Computed values

| Crystal | Space group | Functional | Result | observed |
|---|---|---|---|---|
| yttrium oxyfluoride | P4̄ | HSE | calculated least direct gap 6.80 eV | YOF (R-3m): band gap 7.2 eV (powder) |
| B-niobium pentoxide | C2/c | HSE | calculated least direct gap 4.27 eV; density 5.24 g/cm³ | density 5.29 g/cm³ (B, X-ray); Nb2O5 (orthorhombic, Pbam): band gap 3.5 eV |
| Sb₂TeSe₂ | R3̄m | HSE06+D3 | calculated least direct gap 0.52 eV; calculated band gap with spin-orbit coupling 0.20 eV; density 6.53 g/cm³; energy above competing phases 46 meV/atom | - |
| NaCa2GdFe4Ti8O24 | Pmm2 | r2SCAN+U | calculated least direct gap 1.43 eV | - |